Calculations on a Co dopant on a Pd site (CoPd) in AgPd2Y4 (R-3m, #166) (1/8 substitution) with HISS yield a density of states within about 0.4 eV of the Fermi level of 0.613 states/eV per atom.
With GGA-PBEsol, we obtain for ClH2NdO2 (P2_1/m, #11) a volume of 12 Å³ per atom. When it is measured, the volume is 12.58 Å³/atom (diffraction).
With AM05, we obtain for Au2ZnAgPd4In4 (Cm) (remark: doubtful: it includes the strain energy of another functional's geometry) an energy of mixing from AuAgPd2In2 and AuZnPd2In2 in the P3m1 structure of -0.753 meV/atom.
With r²SCAN, we obtain for a Ni dopant on a Cu site (NiCu) in AuCu2Pd5 (I4/mmm, #139) (1/8 substitution) a substitution energy of 0.4 eV.
With r²SCAN, we obtain for BCCr4 (I422, #97) a volume of 9 Å³ per atom.
Calculations on a neutral interstitial Cu atom (Cu_i) in AsO6SbSr (P312, #149) (supercell size: 27 atoms) with rMGGAC yield a calculated widest gap near the Fermi level of 1.902 eV and a calculated gap between filled and empty levels of 0.000 eV.
Calculations on the AgBr2I (100) surface (C2/m, #12) (7.4-Å-thick slab) with SevenNet-0+D3(BJ) (machine-learned potential) yield a surface energy of 0.2 J/m².
With CHGNet 0.3.0 (machine-learned potential), we obtain for FeSb2 (Pnnm, #58) a volume of 20 Å³ per atom. Experimentally, it has a volume of 20.32 Å³/atom (diffraction).
With DFT-LDA, we obtain for rock salt SnTe (Fm-3m, #225) a volume of 30 Å³ per atom. Measurements on SnTe (Fm-3m) find a volume of 31.55 Å³/atom (diffraction).
Calculations on a neutral vacancy on the Ir sublattice (VIr) (site 1 of 2) in AgIr2LiO6 (R3, #146) (vs. pure elements, 40 atoms/cell) with r2SCAN-L (remark: doubtful: it includes the strain energy of another functional's geometry) yield a formation energy of 2.0 eV.
With r²SCAN, we obtain for Cu substituting for Mn in MnFe3N4 (I-42m) (1 in 4) a lattice constant a of 4.239 Å, a lattice constant c of 8.320 Å, a mean distance from the doped site to its 4 nearest neighbours of 1.947 Å and a change in volume per atom of 0.642 %.
Calculations on BeGaN3Si (Cc, #9) with r²SCAN yield a density of 4.425 g/cm³, a mean distance to the nearest neighbour of 1.772 Å, a lattice constant a of 8.939 Å, a lattice constant b of 5.158 Å, a lattice constant c of 5.669 Å and a β of the conventional cell of 121.3 °.